Simulation summary

W₂MoSi₆ in C2/m, -1% biaxial strain in the (001) plane / DFT (PBEsol) / lattice parameter a 11.85 Å / lattice parameter b 4.484 Å / lattice constant c 4.537 Å / calculated density 8.860 g/cm³ / average nearest-neighbor distance ⟨dNN⟩ 2.582 Å / shortest W–neighbor distance in the first coordination shell 2.584 Å
ordered MoSe₁.₇₅S₀.₂₅, 2D form / DFT (PBE) (remark: doubtful) / E_vac − E_CBM 3.64 eV
AuPdIn in P6₃/mmc / SevenNet-0 (machine-learned potential) / formation energy per atom -0.36 eV atom⁻¹
In2B2P3As in Pmm2, -0.75% biaxial strain in the (100) plane / DFT (PBEsol) / calculated E_gap 0.00 eV
ordered W₀.₅Mo₀.₅O₃ in P4mm / PBE+U / calculated minimum vertical band gap 0.199 eV
SrFe₃Ge₄O₁₂ in C2 / PBE+U / lattice parameter a 10.33 Å / lattice parameter b 9.391 Å / lattice constant c 5.522 Å / β (conventional cell) 105.6 degrees
Fe₃C in Pnma, -0.75% biaxial strain in the (100) plane / DFT (PBEsol) (remark: doubtful) / perpendicular strain ε⊥ along the (100) normal 0.551 %
ordered In₀.₇₅Al₀.₂₅Se in I4̄2m / PET-OMat-S (machine-learned potential) (remark: without LO-TO splitting) / highest Γ-point phonon frequency 340 1/cm
Pt₂Ni₃Cu₅ in C2/m / PET-OMat-S (machine-learned potential) / softest optical mode frequency at q = 0 (negative if unstable) 78.56 1/cm
Sr2TiSnO6 in P4/mmm, +4.5% shear strain between [110] and [001] / DFT (PBE) / calculated minimum vertical band gap 2.906 eV
2H-Ge / PET-OMat-S (machine-learned potential) / V/N 24.0 A^3/atom [experimental value: Ge (Fd-3m): volume = 22.63 Å³/atom (298 K, diffraction)]
rutile (TiO₂) / DFT (PBE) / V/N 10.7 A^3/atom [experimental value: volume = 10.41 Å³/atom (diffraction)]
Pb₃C₂Ge in Cmc2₁, at 4 GPa / DFT (PBEsol) / d_max from C to its first coordination shell 2.323 Å / relative volume change -5.347 %
TiSi in Cmmm / LAK / formation energy per atom -0.43 eV atom⁻¹ [experimental value: TiSi (orthorhombic, Pnma): formation enthalpy = -39.2 kcal/mol]
PbHgSeTe in R3m / r2SCAN meta-GGA (remark: doubtful) / DOS within ~0.2 eV of EF 0.131 states/eV per atom
ZrSi₄GeN₈ in I4̄, -1.6% biaxial strain in the (001) plane / MACE-MPA-0 (machine-learned potential) / V/N 11.0 A^3/atom
B₄PAs₂Sb in Pmm2 / GW (G0W0@PBE) / calculated minimum vertical band gap 1.326 eV
ZrWAg₂S₄ in P3m1 / PBE+D3(BJ) / softest optical mode frequency at q = 0 (negative if unstable) -30.23 1/cm
YbMg₂SbBi in P3m1, -0.75% uniaxial strain along [0001] / DFT (PBE) / softest optical mode frequency at q = 0 (negative if unstable) 64.84 1/cm
Ga₄TeSeS₂ in Fmm2 / DFT (PBE) (remark: doubtful: it includes the strain energy of another functional's geometry) / formation energy per atom -0.39 eV atom⁻¹
ordered GaSe₀.₁₂₅S₀.₈₇₅ in P3m1 / PBE+D3(BJ) / formation energy per atom -0.70 eV atom⁻¹
In3PSb2 in I-4m2, +0.5% biaxial strain in the (001) plane / DFT (PBE) / V/N 33.1 A^3/atom
Nb₃AsP₂ in Cm, Cm order with 25% unlike pairs / DFT (PBE) / DOS within ~0.4 eV of EF 0.278 states/eV per atom
open-framework Si (Si24) / PET-MAD-S 1.6 (machine-learned potential) / arithmetic mean of the Voigt and Reuss shear moduli 48.93 GPa / VRH Young's modulus 121.5 GPa / polycrystalline Poisson's ratio ν (Hill average) 0.241 / empirical Vickers hardness estimate 7.388 GPa / longitudinal wave speed cL in a polycrystal 8.189 km/s / S-wave velocity of the polycrystalline material 4.783 km/s [experimental value: Si (Fd-3m): shear modulus = 68.1 GPa (isotropic-solid value), Young's modulus = 165 GPa (single crystal, whisker), Poisson's ratio = 0.22 (298 K), microindentation hardness = 1150 kgf/mm², longitudinal speed of sound = 8.97 km/s, transverse speed of sound = 5.84 km/s]
LaScAl₂O₆ in P3̄m1 / DFT (PBE) / effective mass of electrons 0.41 m_0
Hf2InC MAX phase in P63/mmc, +3% biaxial strain in the (0001) plane / PET-MAD-S 1.6 (machine-learned potential) / total energy per atom referenced to zero strain 24.02 meV per atom / ⟨σ∥⟩ (tension positive) 7.037 GPa
Ti₂NbCN₂ in P3̄m1 / MACE-MPA-0 (machine-learned potential) / bulk modulus B 293 GPa
SnGe₂O₆ in C222 / SevenNet-l3i5 (machine-learned potential) / softest optical mode frequency at q = 0 (negative if unstable) -112.6 1/cm
RbYCr2O6 in P4/mmm, no spin / r2SCAN meta-GGA (remark: doubtful: it includes the strain energy of another functional's geometry) / energy relative to the FM-initialized state 841.5 meV per Cr atom
WMoS₃Se in P3m1, +2.4% biaxial strain in the (0001) plane / r2SCAN+D3(BJ) / perpendicular strain ε⊥ along the (0001) normal -0.889 %
Y₂FeAlO₆ in Fm3̄m / DFT (PBE) / V/N 10.3 A^3/atom
Cs₂LiSbCl₆ in P4/mmm, P4/mmm order with 67% unlike pairs / PBE+D3 / energy relative to the ordered Fm3̄m structure 37.52 meV per atom